First-principles data

hexagonal SrGa2 (strontium digallide) [P6/mmm], -3% uniaxial strain along [1-100] by PET-MAD-S 1.6 (machine-learned potential) => total energy per atom referenced to zero strain 7.592 meV atom⁻¹, uniaxial stress (tension positive) -3.261 GPa
monoclinic Zr2TiMoSi8 [P2] by MACE-MPA-0 (machine-learned potential) => V/N 15.0 Å3/atom
monoclinic Sn3PtSe8 [C2/m] by DFT-HSE06 (remark: doubtful: the step to a band edge, which was taken from another method's bands, may not hold here) => calculated minimum direct band gap 0.807 eV
α-titanium, -2.4% biaxial strain in the (0001) plane, other dimensions held by DFT-PBE => nearest-neighbor distance averaged over all atoms 2.855 Å, min. Ti–1NN distance 2.855 Å, maximum first-shell Ti–neighbour separation r_max 2.868 Å
orthorhombic Ba3FeSb3 [Cmce] by DFT-PBE => ΔEf -0.77 eV/atom
orthorhombic Ba3Al2Si2 [Immm], -0.5% biaxial strain in the (001) plane by PET-OMAD-S (machine-learned potential) => total energy per atom referenced to zero strain 0.397 meV atom⁻¹, average in-plane normal stress (+ tensile, − compressive) -0.416 GPa
Al2PSb [P3m1] by HSE06@PBE => calculated VBM–CBM gap 0.93 eV
cubic Na2WTlF6 [Fm-3m] by PET-MAD-S 1.6 (machine-learned potential) => frequency of the lowest Γ-point optical mode (negative values denote imaginary frequencies) -149.3 cm^-1
tetragonal TiCo2Ta [P4/mmm], +3.6% shear strain between [001] and [110] by EAM (force field) => total energy per atom referenced to zero strain 4.688 meV atom⁻¹, shear stress component 2.966 GPa
orthorhombic Ta2O5 (tantalum(V) oxide) [Cmmm] by PET-MAD-S 1.6 (machine-learned potential) => V/N 13.8 Å3/atom; vs experimental value: Ta2O5 (Pmmm): volume = 12.73 Å³/atom (diffraction)
monoclinic ordered Si2.5Ge0.5N4 [Pm], -0.8% biaxial strain in the (100) plane by GFN1-xTB (tight binding) => hole conductivity effective mass (directional harmonic mean) 1.827 mₑ, total energy per atom referenced to zero strain 1.520 meV atom⁻¹, average in-plane normal stress (+ tensile, − compressive) -2.668 GPa
hexagonal Zr6AgGa2 [P-62m] by SevenNet-0 (machine-learned potential) => C44 19.99 GPa, polycrystalline Poisson's ratio ν (Hill average) 0.447, longitudinal acoustic velocity (polycrystalline average) 4.088 km s⁻¹, transverse sound velocity vt of the polycrystalline aggregate 1.269 km s⁻¹, Debye characteristic temperature from elastic data 155.5 K
monoclinic Sc2InN3 [C2/m] by PET-OMAD-S (machine-learned potential) => V/N 11.6 Å3/atom
orthorhombic NiCu2Al [Cmmm], -1.5% biaxial strain in the (010) plane by PET-OMat-S (machine-learned potential) => total energy per atom referenced to zero strain 1.198 meV atom⁻¹, average in-plane normal stress (+ tensile, − compressive) -1.133 GPa
monoclinic ordered In0.625Ga0.375Te0.375Se0.625 [Cm], -3% uniaxial strain along [010], other dimensions held by DFT (LDA) => CBM effective mass 0.06 mₑ
tetragonal Pb2TiSnO6 [P4/mmm] by DFT-PBEsol => V/N 12.8 Å3/atom